Compound; Symmetry; Case; Method; Remark; Highest-frequency Γ mode without LO–TO splitting [1/cm]; experiment
BAlPSb; P3m1; -; PBEsol; without LO-TO splitting; 836; -
GeGaInTe4; I-4m2; -; MACE-MPA-0 (machine-learned potential); without LO-TO splitting; 155; -
Ga4SeS3; P3m1; -; PBE+D3(BJ); without LO-TO splitting; 350; -
1T-PtSe2; P-3m1; +2.4% biaxial strain in the (0001) plane, other dimensions held; optB88-vdW; "doubtful: it relaxed to a cell whose proportions differ from the given one's by over 8%; without LO-TO splitting"; 209; -
GeSi2; C2/m; +3% equibiaxial strain in (001); PET-MAD-S 1.6 (machine-learned potential); without LO-TO splitting; 474; -
SnGeO4; Cmmm; -1.5% biaxial strain in the (010) plane; CHGNet 0.3.0 (machine-learned potential); without LO-TO splitting; 742; -
Fe4Co3Pd; P4/mmm; -; MACE-MPA-0 (machine-learned potential); without LO-TO splitting; 255; -
W2CrO9; P4/mmm; -; PET-OMat-S (machine-learned potential); without LO-TO splitting; 866; -
rhombohedral BiFeO3; R3c; under 2.5 GPa pressure; SevenNet-l3i5 (machine-learned potential); without LO-TO splitting; 459; BiFeO3 (rhombohedral R3c) at ambient pressure: highest zone-centre phonon = 525 cm⁻¹ (bulk sample, E mode, Raman spectroscopy)
NbC; F-43m; -; PET-MAD-S 1.6 (machine-learned potential); without LO-TO splitting; 597; NbC (Fm-3m): zone-centre TO phonon = 17 THz (zone-centre optical mode, TO and LO not distinguished)
InGaAs2; P3m1; at the lattice parameters of InGaP2; MACE-MPA-0 (machine-learned potential); without LO-TO splitting; 277; -
rock-salt PbSe; Fm-3m; -; PBEsol; without LO-TO splitting; 49; zone-centre TO phonon = 44 cm⁻¹ (300 K)
CdO; P4/nmm; at the lattice parameters of SnO; rev-vdW-DF2; without LO-TO splitting; 548; unstrained CdO (rocksalt, Fm-3m): highest zone-centre phonon = 262 cm⁻¹ (infrared measurements)
Na2TaNbO6; R-3; -; SevenNet-l3i5 (machine-learned potential); without LO-TO splitting; 888; -
Pb2HfZrO6; R3m; -; SevenNet-l3i5+D3(BJ) (machine-learned potential); without LO-TO splitting; 793; -
GaSbSTe2; -; isolated sheet; MACE-MPA-0 (machine-learned potential); without LO-TO splitting; 208; -